Calculated properties

[HSE06+D3] trigonal Al1 As1 S1 Si1 (space group P3m1): calculated band gap = 1.9 eV
[r²SCAN] trigonal Ir7 Rh2 (space group P-31m), (0001) surface, 13.2 Å thick: calculated band gap = 0.0 eV
[DFT-LDA] tetragonal Pt4 Si1 (space group P4/nmm): calculated band gap = 0.0 eV
[HSE] monoclinic Cd2 O6 W1 Zn1 (space group P21/c), (010) surface, 11.0 Å thick: calculated band gap = 3.8 eV
[HSE12s] Zn2SnGeP4 (space group I-4): calculated band gap = 2.0 eV
[r2SCAN+D3(BJ)-ATM] rhombohedral Cl6 Na2 Zr1 (space group R-3), 2D sheet, 1 layer thick: calculated band gap = 4.3 eV
[HSE12s] orthorhombic B2 C1 Y1 (space group Pbam), (100) surface, 10.0 Å thick: calculated band gap = 0.0 eV
[HSE] orthorhombic K1 Rb1 Si1 Zn1 (space group Amm2): calculated band gap = 0.8 eV
[HSE12s] PtSe2 (space group R-3m), sheet, 5 layers: calculated band gap = 0.6 eV [experiment: PtSe2 (1T, P-3m1): optical gap 0.83 eV (few layers, 2 layers, 4.5 K, spectroscopic ellipsometry)]
[HSE] hexagonal Ag1 Cu1 Sr1 (space group P-6m2), (11-20) surface, 8.9 Å thick: calculated band gap = 0.0 eV
[HSE] triclinic Ba1 I4 (space group P-1): calculated band gap = 2.3 eV
[HSE] rhombohedral Co1 Ni2 Ru1 (space group R-3m), (10-10) surface, 5.1 Å thick: calculated band gap = 0.0 eV
[GGA-PBEsol] tetragonal Cu1 La3 (space group P4/mmm), (110) surface, 7.7 Å thick: calculated band gap = 0.0 eV
[HSE] Ti4TaRu (space group C2/m): calculated band gap = 0.0 eV
[rVV10] monoclinic Pt1 S1 Se3 V1 (space group Cm): calculated band gap = 0.0 eV
[HSE06+D3(BJ)] GdTe3 (space group Cmcm): calculated band gap = 0.0 eV
[HSE06+D3] monoclinic Ga5 In1 S1 Se5 (space group Cm), 2D sheet, 1 layer thick: calculated band gap = 2.8 eV
[DD-r2SCANH] orthorhombic Ca1 O4 Sr1 Zn2 (space group Pmn21): calculated band gap = 4.7 eV
[HSE] trigonal Pt1 Sn6 Sr2 (space group P-3m1), (0001) surface, 18.0 Å thick: calculated band gap = 0.0 eV
[HSE] monoclinic Mo8 Ta3 (space group C2/m), (001) surface, 11.9 Å thick: calculated band gap = 0.0 eV
[HSE12] tetragonal Al2 Ga2 In1 N5 (space group I4mm): calculated band gap = 2.0 eV
[WC] monoclinic C1 Ge3 Si6 Sn2 (space group C2): calculated band gap = 0.0 eV
[HSE12s+SOC] Ga1 Pt2 Sc2, (100) surface slab, ≈8-Å-thick layer with the outermost Ga substituted by Al, indices in the ordered crystal's lattice basis: calculated band gap = 0.0 eV
[HSE] CsAgSe4 (space group P212121), (001) surface, 13.9 Å film: calculated band gap = 2.0 eV [experiment: bulk CsAgSe4 (P212121): band gap 1.63 eV (optical diffuse reflectance)]